Computed values

[r²SCAN] tetragonal Ag2 Ce1 Ge2 (space group I4/mmm, No. 139): atomic volume = 20 Å3/atom; vs expt.: volume = 20.30 Å³/atom (diffraction)
[r2SCAN+rVV10] orthorhombic K3 Se4 Ta1 (space group Pnma, No. 62): C11 = 37.2 GPa, C12 = 15.5 GPa, C13 = 10.2 GPa, C22 = 26.6 GPa, C23 = 13.0 GPa, C33 = 31.8 GPa
[r²SCAN] orthorhombic La1 Ru1 Sn2 (space group Cmcm, No. 63): density of states at the Fermi level = 0.75 per eV per atom
[r²SCAN] LiAsSe2 (space group Cc): average electron effective mass = 0.36 m₀
[r2SCAN+U] trigonal Cl6 Sr1 Tl1 U1 (space group P-31c, No. 163): net magnetization = 0.11 T
[r²SCAN] V2CoIr9 (space group P4/mmm): atomic volume = 14 Å3/atom
[r²SCAN] monoclinic Nb3 Ta4 W2 (space group C2/m, No. 12): electric field gradient (EFG) Vzz at tungsten nuclei = -4.30 ×10²¹ V/m², EFG asymmetry (W) = 0.55
[r²SCAN] ZrAlGe (space group Cmcm): mean Bader atomic volume of zirconium = 15.4 Å^3, mean Bader atomic volume of aluminum = 18.1 Å^3, mean Bader atomic volume of germanium = 21.4 Å^3